First-principles data

crystal; symmetry; system; functional; result; experiment
B2 AlRh; -; P = 6 GPa; DFT (PBEsol); "C44 132.6 GPa; VRH Poisson's ratio 0.300; v_L (polycrystal) 6.783 km s⁻¹; v_t (polycrystal) 3.625 km s⁻¹; Debye temperature derived from elastic moduli 515.5 K"; -
GaBPSb; P3m1, #156; -; PET-MAD-S 1.6 (machine-learned potential); "C44 44.26 GPa; VRH Poisson's ratio 0.222; Vickers hardness (empirical model) 9.118 GPa; v_L (polycrystal) 5.781 km s⁻¹; v_t (polycrystal) 3.457 km s⁻¹; Debye temperature derived from elastic moduli 425.6 K"; -
RuO2; P42/mnm, #136; -; PET-OMAD-S (machine-learned potential); "C44 103.0 GPa; highest Γ-point phonon frequency of the simulation cell 713.2 cm-1; VRH Poisson's ratio 0.344"; -
otavite (CdCO3); -; -; DFT (PBEsol); "C44 34.94 GPa; VRH Poisson's ratio 0.347; v_L (polycrystal) 5.486 km s⁻¹; v_t (polycrystal) 2.652 km s⁻¹; Debye temperature derived from elastic moduli 393.3 K"; -
Heusler ScCu2In; Fm-3m; -; DFT (PBEsol); "C44 79.80 GPa; VRH Poisson's ratio 0.299; v_L (polycrystal) 4.879 km s⁻¹; v_t (polycrystal) 2.613 km s⁻¹; Debye temperature derived from elastic moduli 346.3 K"; -
ZnCSe3; R-3c, #167; -; MACE-MPA-0+D3(BJ) (machine-learned potential); "C44 14.00 GPa; VRH Poisson's ratio 0.354; v_L (polycrystal) 3.676 km s⁻¹; v_t (polycrystal) 1.746 km s⁻¹; Debye temperature derived from elastic moduli 214.1 K"; -
dolomite MgCaC2O6; R-3, #148; P = 4 GPa; PET-OMAD-S (machine-learned potential); "C44 44.50 GPa; VRH Poisson's ratio 0.316; v_L (polycrystal) 7.668 km s⁻¹; v_t (polycrystal) 3.974 km s⁻¹; Debye temperature derived from elastic moduli 610.7 K"; "MgCaC2O6 (R-3) at ambient pressure: C44 = 40.5 GPa (Brillouin scattering), Debye temperature = 602.5 K (single crystal, 298 K, from elastic constants, Hill average from single-crystal elastic constants, ultrasonic pulse); MgCaC2O6 (dolomite, R-3) at ambient pressure: longitudinal speed of sound = 7.007 km/s, transverse speed of sound = 4.23 km/s (isotropic polycrystalline average); MgCaC2O6 (trigonal, R-3) at ambient pressure: Poisson's ratio = 0.292 (298 K, Hill average from measured single-crystal stiffnesses, ultrasonic pulse)"
LiLaSi; P63/mmc, #194; -; DFT (PBEsol); "C44 47.56 GPa; directionally averaged bare plasma frequency 1.816 eV; basal-plane Drude plasma energy ħω_p 1.986 eV; ħω_p,c 1.417 eV; ⟨ρλ⟩ (orientational average) 63.08 10⁻¹⁶ Ω m²; in-plane ρλ product 59.36 10⁻¹⁶ Ω m²"; -
Cu2PtNi; I4/mmm, #139; -; EAM (force field); "C44 90.05 GPa; VRH Poisson's ratio 0.352; v_L (polycrystal) 4.383 km s⁻¹; v_t (polycrystal) 2.092 km s⁻¹; Debye temperature derived from elastic moduli 308.4 K"; -
Sn3STe2; P-3m1; -; PET-OMAD-S (machine-learned potential); "C44 44.64 GPa; VRH Poisson's ratio 0.296; v_L (polycrystal) 3.560 km s⁻¹; v_t (polycrystal) 1.917 km s⁻¹; Debye temperature derived from elastic moduli 209.0 K"; -
TaMo2; I4/mmm; -; MACE-MPA-0 (machine-learned potential); "C44 87.83 GPa; VRH Poisson's ratio 0.339; v_L (polycrystal) 6.079 km s⁻¹; v_t (polycrystal) 2.999 km s⁻¹; Debye temperature derived from elastic moduli 394.8 K"; -
ZnHg2Se3; P3m1, #156; -; DFT (PBEsol); "C44 15.54 GPa; VRH Poisson's ratio 0.358; v_L (polycrystal) 3.251 km s⁻¹; v_t (polycrystal) 1.527 km s⁻¹; Debye temperature derived from elastic moduli 171.2 K"; -
Co2ScSi2; I4/mmm, #139; -; PET-OMAD-S (machine-learned potential); "C44 98.54 GPa; VRH Poisson's ratio 0.256; v_L (polycrystal) 7.242 km s⁻¹; v_t (polycrystal) 4.147 km s⁻¹; Debye temperature derived from elastic moduli 579.9 K"; -
B2 AuMg; Pm-3m; -; DFT (PBEsol); "C44 59.05 GPa; VRH Poisson's ratio 0.341; v_L (polycrystal) 3.612 km s⁻¹; v_t (polycrystal) 1.776 km s⁻¹; Debye temperature derived from elastic moduli 229.9 K"; -
ZrSiC2; P3m1, #156; -; PET-OMAD-S (machine-learned potential); "C44 30.99 GPa; VRH Poisson's ratio 0.348; v_L (polycrystal) 7.126 km s⁻¹; v_t (polycrystal) 3.444 km s⁻¹; Debye temperature derived from elastic moduli 487.4 K"; -
HgCd2S2Se; I-4m2, #119; -; PET-MAD-S 1.6 (machine-learned potential); "C44 19.80 GPa; VRH Poisson's ratio 0.382; v_L (polycrystal) 3.497 km s⁻¹; v_t (polycrystal) 1.527 km s⁻¹; Debye temperature derived from elastic moduli 171.6 K"; -
2H-SiC; P63mc; -; PET-OMAD-S (machine-learned potential); "C44 155.6 GPa; VRH Poisson's ratio 0.161; Vickers hardness (empirical model) 28.11 GPa; v_L (polycrystal) 11.97 km s⁻¹; v_t (polycrystal) 7.610 km s⁻¹; Debye temperature derived from elastic moduli 1143 K"; "SiC (3-layer polytype, F-43m): Debye temperature = 1110 K (calorimetric, T→0 limit from published cryogenic heat capacities); SiC (phase not stated): Poisson's ratio = 0.16 (ceramic, hot pressed), Knoop hardness = 2480 kgf/mm² (single crystal), longitudinal speed of sound = 13.06 km/s (approximate), transverse speed of sound = 7.6 km/s (macroscopically isotropic)"
α-Ta2C; P-3m1, #164; P = 9 GPa; PET-OMAD-S (machine-learned potential); "C44 105.5 GPa; VRH Poisson's ratio 0.305; v_L (polycrystal) 5.263 km s⁻¹; v_t (polycrystal) 2.790 km s⁻¹; Debye temperature derived from elastic moduli 393.7 K"; -
NbP; I41md; at 6 GPa; DFT (PBEsol); "C44 115.0 GPa; VRH Poisson's ratio 0.275; v_L (polycrystal) 7.552 km s⁻¹; v_t (polycrystal) 4.206 km s⁻¹; Debye temperature derived from elastic moduli 564.1 K"; NbP (tetragonal non-centrosymmetric, I41md) at ambient pressure: C44 = 109 GPa (single crystal, 77 K, ultrasound pulse-echo)
InCuAg2; I-4m2, #119; -; PET-MAD-S 1.6 (machine-learned potential); "C44 41.19 GPa; VRH Poisson's ratio 0.408"; -
AuKF4; I4/mcm, #140; -; PET-OMAD-S (machine-learned potential); "C44 11.53 GPa; VRH Poisson's ratio 0.310; v_L (polycrystal) 2.657 km s⁻¹; v_t (polycrystal) 1.395 km s⁻¹; Debye temperature derived from elastic moduli 179.8 K"; -
CsCl-type AlRu; -; -; DFT (PBE); "C44 126.9 GPa; VRH Poisson's ratio 0.276; v_L (polycrystal) 6.659 km s⁻¹; v_t (polycrystal) 3.703 km s⁻¹; Debye temperature derived from elastic moduli 515.1 K"; Poisson's ratio = 0.28 (polycrystal, experimental column of Table 8)
NbHfCN; P3m1, #156; -; SevenNet-l3i5 (machine-learned potential); "C44 125.3 GPa; VRH Poisson's ratio 0.303; v_L (polycrystal) 6.711 km s⁻¹; v_t (polycrystal) 3.566 km s⁻¹; Debye temperature derived from elastic moduli 522.0 K"; -
WTaC; P3m1, #156; -; PET-MAD-S 1.6 (machine-learned potential); "C44 111.5 GPa; VRH Poisson's ratio 0.307; v_L (polycrystal) 5.394 km s⁻¹; v_t (polycrystal) 2.846 km s⁻¹; Debye temperature derived from elastic moduli 401.9 K"; -